MnCr$_2$SbO$_8$ [#44] was studied in r2SCAN+U, where its theoretical E$_{gap}$ equals 0.31 eV. NiHAsO4·H2O [Cmc21] was studied in r2SCAN+U, where its theoretical E$_{gap}$ equals 3.96 eV. When HfO2 (phase not stated) is measured, the band gap is 5.68 eV (approximate value). HfO2 [P42/nmc] was studied in hybrid DFT (HSE06), where its theoretical E$_{gap}$ equals 6.37 eV. In the lab, Tl2HgSnSe4 (I-42m) shows a band gap of 1.26 eV. Within HSEsol, Tl$_2$HgSnSe$_4$ [#121] is found to have a theoretical E$_{gap}$ of 0.99 eV. MgZn$_2$AlN$_3$ [#10] was studied in an optimally tuned hybrid with spin-orbit coupling, where its theoretical E$_{gap}$ equals 1.72 eV. Ag$_6$Si$_2$O$_7$ [#13] was studied in DFT (r2SCAN), where its theoretical E$_{gap}$ equals 0.56 eV. Experiment gives Pr2O3 (phase not stated) a band gap of 3.9 eV. Within hybrid DFT (HSE06), Pr$_2$O$_3$ [#167] (remark: 4f levels left out) is found to have a theoretical E$_{gap}$ of 5.16 eV. CsCu$_2$I$_2$Br [#63] was studied in hybrid DFT (HSE06), where its theoretical E$_{gap}$ equals 3.18 eV. Within DFT (r2SCAN), MnCrVS$_3$ [#9] is found to have a theoretical E$_{gap}$ of 0.18 eV. Co$_3$Mn$_7$O$_{16}$ [#6] was studied in r2SCAN+U, where its theoretical E$_{gap}$ equals 1.35 eV. TiMnNi2Sb2 [I-42d] was studied in DFT (PBE), where its theoretical E$_{gap}$ equals 0.15 eV. Within hybrid DFT (HSE06), SbSF [#36] is found to have a theoretical E$_{gap}$ of 2.09 eV. CaEu$_3$PdN$_2$ [#160] was studied in DFT (r2SCAN), where its theoretical E$_{gap}$ equals 0.00 eV. In experiments on RbPb2Br5 (tetragonal (NH4)Pb2Br5 type, I4/mcm), the optical gap is 3.36 eV (powder, 300 K, diffuse reflectance UV-Vis). Within HSEsol, RbPb$_2$Br$_5$ [#65] is found to have a theoretical E$_{gap}$ of 2.54 eV. Within hybrid DFT (HSE06), Hg2I3Br [R3m] is found to have a theoretical E$_{gap}$ of 2.70 eV. Within DFT (r2SCAN), VReAs2 [P21/m] is found to have a theoretical E$_{gap}$ of 0.00 eV.